DFT results

- MgHfZn in P4/nmm, No. 129: PBEsol volume per atom 18.8 Å3/atom
- MgSc₃N in P1, No. 1, neutral scandium vacancy (site 1 of 6), 30-atom simulation cell: r2SCAN average outward displacement of the defect's nearest neighbors 0.146 Å, maximum host-atom displacement 0.170 Å
- CaMgAg5 in I-4m2: r2SCAN heat of formation -0.21 eV atom⁻¹
- TiRh5 in Cmmm, (100) surface, 7.6 Å film: LDA WF 4.78 eV
- Ca3TaN3 in Cmcm, (001) surface, 12.7 Å film: vdW-DF-cx theoretical minimum direct energy gap 0.446 eV
- LuH₂O₂Cl in P2₁/m, No. 11, (010) slab, thickness t = 6.9 Å: r2SCAN ionization potential 7.48 eV
- Ca₂Mg₄Zn in R3̄m, No. 166, (0001) slab, thickness t = 22.2 Å: HSEsol theoretical energy gap 0.00 eV
- Pd₆Au₅In in Immm, No. 71, neutral palladium vacancy (next to 6 Au, 2 In and 4 Pd), 36-atom simulation cell: r2SCAN average outward displacement of the defect's nearest neighbors -0.048 Å, maximum host-atom displacement 0.089 Å
- MnAu₂Sn₆ in Immm, No. 71: r2SCAN net magnetization 0.35 Bohr magnetons per atom
- perovskite YTiO₃ in Pnma, No. 62, substitutional magnesium impurity at the yttrium site, substituted fraction x = 1/8: PBEsol (remark: doubtful: the moment doesn't fit the electron count, so bands are partly filled on this k-mesh) density of states N(E) averaged over approximately EF ± 0.4 eV 0.423 states/eV per atom, degree of spin polarisation around EF 58.41 %, cell spin magnetic moment 6.865 μ_B, largest atomic spin magnetic moment 0.612 μ_B
- Ba₂Ga₃Sn in Pmm2, No. 25, substitutional antimony impurity at the tin site, substituted fraction x = 1/4: r2SCAN density of states N(E) averaged over approximately EF ± 0.4 eV 0.421 states/eV per atom
- ordered Mg₀.₂Cd₀.₂Zn₀.₆Te in R3m, No. 160: AM05 (remark: doubtful: it includes the strain energy of another functional's geometry) heat of formation -0.36 eV atom⁻¹
- CuAgNb₂O₆ in P2₁, No. 4: SevenNet-0 (machine-learned potential) highest zone-center phonon frequency of the computed cell 840.9 cm-1, energy relative to the composition-weighted average of CuNbO₃ and AgNbO₃ in their P21/c forms 21.86 meV atom⁻¹
- Y₂Cu₇Al in P4̄m2, No. 115, substitutional lithium impurity at the copper site (site 2 of 5), substituted fraction x = 1/28: r2SCAN substitution energy 0.13 eV
- Cu₂AlBS₄ in C2, No. 5: rMS-RPBEl theoretical energy gap 2.07 eV
- Al₂NP in Pmc2₁, No. 26, (110) slab, thickness t = 9.0 Å: PBEsol ionization potential 5.38 eV
- Mg₄HgPbSe₄Te₂ in Cm, No. 8: PBEsol volume per atom 30.3 Å3/atom
- β-divanadium pentoxide, substitutional lithium impurity at the vanadium site (4-fold site), substituted fraction x = 1/8: r²SCAN0 (remark: doubtful) theoretical widest DOS gap near the Fermi level EF 1.411 eV [experiment: undoped V2O5 (orthorhombic layered (Pmmn)): optical gap 2.3 eV (single crystal, 300 K, transmission EELS)]
- Zr3VS8 in R-3m: v2-sregTM net magnetization 0.08 Bohr magnetons per atom
- Ta₂S₅ in C2/c, No. 15: r2SCAN heat of formation -0.93 eV atom⁻¹
- Hf₃Zr₂TiAg₆ in Cmm2, No. 35: PBEsol incompressibility 128 GPa
- Co₃BSn in Pm3̄m, No. 221, neutral tin vacancy, 35-atom simulation cell: MS-PBEl density of states N(E) averaged over approximately EF ± 0.4 eV 0.446 states/eV per atom, degree of spin polarisation around EF 0.44 %, cell spin magnetic moment 17.55 μ_B, largest atomic spin magnetic moment 0.978 μ_B
- SiP2, sheet: LDA ionization potential 5.78 eV
- BaAu₂GaAl in P4/nmm, No. 129, (100) slab, thickness t = 4.6 Å: PBEsol WF 3.33 eV
- AgSbSe₃ in C2/m, No. 12, neutral antimony vacancy, 30-atom simulation cell: r2SCAN density of states N(E) averaged over approximately EF ± 0.4 eV 0.423 states/eV per atom
- Zr₃IrNi₂Zn₃ in P6̄2m, No. 189, substitutional cobalt impurity at the nickel site, substituted fraction x = 1/6: HSE06 (remark: doubtful: it includes the strain energy of another functional's geometry) substitution energy 0.82 eV
- Rh₃Ga₄ in R3̄m, No. 166, substitutional gold impurity at the rhodium site (14-fold site), substituted fraction x = 1/12: r²SCAN+SOC density of states N(E) averaged over approximately EF ± 0.4 eV 0.369 states/eV per atom
- Cs2NbBr2I4 in C2/m, (001) surface, 13.1 Å film: TM WF 4.13 eV
- Mg₄Pd₃Au in R3̄m, No. 166, neutral palladium vacancy (site 2 of 2), 32-atom simulation cell: r2SCAN density of states N(E) averaged over approximately EF ± 0.4 eV 0.341 states/eV per atom
- Pt₂PdAl in P4/mbm, No. 127, neutral palladium vacancy, 32-atom simulation cell: r²SCAN+SOC density of states N(E) averaged over approximately EF ± 0.4 eV 0.530 states/eV per atom
- Rh₃Zn₂Sb in P3̄m1, No. 164, (112̄0) slab, thickness t = 6.5 Å: HSE06 (remark: doubtful: it includes the strain energy of another functional's geometry) surface energy 1.36 J m⁻²
- Au5CuSn6 in P-31m: SevenNet-0 (machine-learned potential) volume per atom 23.1 Å3/atom